Simulation summary

We ran DFT-PBE on Ge1 Mg2 O6 Si1 [R3, rhombohedral] and found that its density is 4.266 g/cm^3, its mean nearest-neighbor separation is 1.867 Å, its length of lattice vector a is 4.901 Å, its c-axis lattice parameter is 13.77 Å, its average bond length from Ge to its 6 closest atoms is 1.926 Å and its average bond length from Si to its 6 closest atoms is 1.824 Å.

When the neutral oxygen interstitial (Oᵢ) in ordered Ge₂.₅Si₀.₅N₄ [I-4, tetragonal] (28-atom cell, from the pure elements) is calculated with MS2 (remark: doubtful: it includes the strain energy of another functional's geometry), the formation enthalpy is 0.86 eV.

We ran DFT-PBEsol on Ag2GeS3 [Cmc21] and found that its length of lattice vector a is 11.67 Å, its lattice constant b is 6.896 Å, its c-axis lattice parameter is 6.428 Å, its density is 4.939 g/cm^3, its mean nearest-neighbor separation is 2.303 Å and its separation of the closest pair of atoms is 2.188 Å. When it is measured, a = 11.791, b = 7.079, c = 6.344 Å (diffraction, on the paper's own axes) and the density is 4.82 g/cm³ (orthorhombic, experimental).

When Os1 S1 Sb1 [P2₁/c, monoclinic] is calculated with DFT-PBEsol, the enthalpy of formation is -0.32 eV/atom.

We ran HSE06@PBE on a thin (111)-oriented layer of calcium chloride (CaCl₂) (about 8 Å thick, with Br for the outermost Cl) and found that its theoretical smallest direct gap is 6.483 eV.

We ran PBE+D3(BJ) on a neutral missing silicon atom (VSi) (site 2 of 2) in ordered Ge₀.₂₅Si₀.₇₅O₂ [Cmmm, orthorhombic] (24-atom cell) (remark: doubtful: the moment doesn't fit the electron count, so bands are partly filled on this k-mesh) and found that its M_tot per cell is 3.083 μ_B and its maximum spin magnetic moment on a single atom is 0.491 μ_B.

When Be2 Ca1 Ge2(100) [P4/nmm, tetragonal] (8.1 Å film) is calculated with DFT (LDA), the WF is 4.25 eV.

When a neutral missing nitrogen atom (Va_N) (next to 3 Mo and 3 V) in Mo3 N4 V1 [P-3m1, trigonal] (32-atom cell, from the pure elements) is calculated with PET-OMat-S (machine-learned potential), the formation enthalpy is 2.07 eV.

When Al9 N16 S2 Sc9 [P31m, trigonal] (far pair) is calculated with DFT-PBE, the M_tot per cell is 1.999 μ_B, the maximum spin magnetic moment on a single atom is 0.193 μ_B and the E_int of the pair (< 0 for attraction) is -0.199 eV.

When an ultrathin sheet of ordered In₀.₅Ga₀.₅Se [R3m, rhombohedral] (2 layers) is calculated with PBE0@PBE (remark: doubtful), the electron affinity (EA) is 3.72 eV.

We ran vdW-DF-C09 on a neutral tin-on-silicon antisite defect (SnSi) (site 1 of 2) in Ge3 Si2 Sn1 [P3m1, trigonal] (24-atom cell, from the pure elements) (remark: doubtful: it includes the strain energy of another functional's geometry) and found that its formation enthalpy is 0.18 eV.

We ran HSE06@PBE on ordered Ge₀.₅Si₀.₅O₂ [P2₁/c, monoclinic] and found that its theoretical largest spacing between adjacent energy levels near the Fermi level is 4.966 eV and its theoretical occupied-unoccupied gap is 4.966 eV.